Formula, Space group, Case, Theory, Remark, Average volume per atom [A^3/atom], measured
AgSnF6, "P-1, #2", -, r²SCAN, doubtful: two programs disagree under PBEsol, 14.6, volume 14.73 Å³/atom (diffraction)
ordered Si0.1Ge0.9, "Cm, #8", -, r²SCAN, -, 22.5, -
ReO3-type CaHfF6, -, -, PET-MAD-S 1.6+D3(BJ) (machine-learned potential), -, 19.1, -
TiMo7, "Im-3m, #229", -, MACE-MPA-0 (machine-learned potential), -, 15.8, -
Ti2NP, "R3m, #160", -, GGA-PBEsol, -, 11.8, -
V5Pt, "C2/m, #12", -, r²SCAN+SOC, -, 13.4, -
ordered In0.5Al0.5P, "P3m1, #156", -2.25% [0001] uniaxial strain, PET-OMat-S+D3(BJ) (machine-learned potential), -, 22.5, -
RbIBr2, P63/mmc, -, rev-vdW-DF2, -, 53.5, -
RbCu3SSe, P3m1, -, WC, -, 24.2, -
Cd5Zn, "P-6m2, #187", -, GGA-PBEsol, -, 19.8, -
ordered InP0.8Sb0.2, "I-4m2, #119", -3% biaxial strain parallel to (001), GFN1-xTB (tight binding), -, 27.3, -
NaAl2S3I, "Cm, #8", -0.75% biaxial strain parallel to (001), MACE-MPA-0 (machine-learned potential), -, 26.6, -
tetragonal SrHfO3, "I4/mcm, #140", -0.75% biaxial strain parallel to (110), PET-OMat-S (machine-learned potential), -, 13.7, -
Mg2PbGeBi4, "I-4, #82", -, GGA-PBEsol, -, 36.4, -
AuAlS2, "P42/m, #84", -, GGA-PBEsol, -, 25.1, -
Ga4BP5, "I-4m2, #119", -, BLYP+D3(BJ), -, 18.7, -
InAl2NAs2, "Cm, #8", -, HSE06, -, 19.3, -
TaNb3As2P2, "Cm, #8", -3.6% biaxial strain parallel to (001), r²SCAN, -, 16.0, -
NbZr2S3Te3, Cm, -, rVV10, -, 26.2, -
NaLiS, P4/nmm, -, HSE06, -, 17.5, -
CsTaN2, "I-42d, #122", -, GGA-PBEsol, -, 20.9, -
Mg4Cu4SnSb3, "P-43m, #215", -, PET-OMAD-S (machine-learned potential), -, 19.4, -
ScNiRh2B2, Cccm, -, HSE06, -, 11.8, -
wurtzite BeTe, P63mc, -, PET-MAD-S 1.6 (machine-learned potential), -, 22.7, -
MoNiSi2, "P4/nmm, #129", -, GGA-PBEsol, -, 12.8, -
CsRbSn2O3, "R-3m, #166", -0.8% biaxial strain parallel to (10-10), PET-OMAD-S (machine-learned potential), -, 24.0, -
Sc4Au3In, "R-3m, #166", external pressure of 1.5 GPa, GGA-PBEsol, -, 19.3, -
ordered AlP0.6As0.4, "Cm, #8", -, HSE06, -, 21.4, -
Cs4CdHgBr2, "Amm2, #38", -, optB88-vdW, -, 51.5, -
cubic perovskite BaNbO3, Pm-3m, -, LDA, -, 13.1, volume 13.18 Å³/atom (diffraction)
Zr4Ta4HgAu3, "I4mm, #107", -, SOGGA, -, 18.8, -
Ga2Al4P3Bi3, P-4m2, -, r²SCAN+D4, -, 25.5, -